Calculated properties

potassium tribromide (KBr3) in R-3m
functional: HSE06
calculated band gap: 3.2 eV

scandium oxide bromide (ScOBr) in Pmmn, 2D sheet, 1-layer
functional: HSEsol
calculated band gap: 4.7 eV

Bi2O4Zn(010) surface in C2/m, 6.8-Å-thick slab
functional: r2SCAN
calculated band gap: 2.7 eV

Ga2Ni2Sr, (101) surface slab, about 12 Å thick, orientation given in the ordered crystal's axes, with aluminum in place of the outermost gallium
functional: HSE06
calculated band gap: 0.0 eV

S3SeSn2Sr2 in Cm
functional: AM05
calculated band gap: 0.4 eV

Fr2TlAlF6 in Fm-3m, (110) surface, 9.6 Å film
functional: HSE06
calculated band gap: 5.5 eV

Dy2O2S in P-3m1
functional: HSE06
remark: doubtful
calculated band gap: 3.6 eV

Si10VW4 in Fmmm
functional: r2SCAN
calculated band gap: 0.0 eV

Cs2Cu2SSe(010) surface in Amm2, 10.7-Å-thick slab
functional: r2SCAN
calculated band gap: 1.2 eV

In3Ru, (100) surface slab, ≈7-Å-thick layer
functional: HSE06
calculated band gap: 0.0 eV

AlCu10GaHg4 in Cmmm
functional: HSE06
calculated band gap: 0.0 eV

CoGeMo(001) surface in Pnma, 10.4-Å-thick slab
functional: HSE06
calculated band gap: 0.0 eV

HgS2Se2Zn3 in Pmm2
functional: LDA
calculated band gap: 0.4 eV

O5TaV(100) surface in P4/n, 10.2-Å-thick slab
functional: sX-LDA
remark: doubtful: the cell's symmetry or starting geometry may have kept it from a lower structure
calculated band gap: 2.6 eV

wurtzite gallium monophosphide(11-20) surface, 7.7-Å-thick slab
functional: HSE06@PBE
calculated band gap: 2.5 eV
expt.: GaP (wurtzite, P63mc): band gap = 2.13 eV (nanostructure, 4 K)

InRuScZr(110) surface in P4mm, 4.5-Å-thick slab
functional: r2SCAN
calculated band gap: 0.0 eV

Mo3Nb2W(010) surface in Cmmm, 20.2-Å-thick slab
functional: HISS
calculated band gap: 0.0 eV

BaPt3 in R-3m
functional: PBEsol
calculated band gap: 0.0 eV

Ca5Pt2(001) surface in C2/c, 7.5-Å-thick slab
functional: r2SCAN+SOC
calculated band gap: 0.0 eV

AuZr(110) surface in P4/mmm, 10.7-Å-thick slab
functional: HSE06
calculated band gap: 0.0 eV

Te2Ti6Zn(10-10) surface in P-62m, 6.1-Å-thick slab
functional: r2SCAN
calculated band gap: 0.0 eV

TaNiCu in P-6m2, (11-20) surface, 10.3 Å film
functional: LDA
calculated band gap: 0.0 eV

InSc2Zr(100) surface in I4/mmm, 13.1-Å-thick slab
functional: HSE06
calculated band gap: 0.0 eV

BaBiLi in P63/mmc
functional: vdW-DF-cx
calculated band gap: 0.5 eV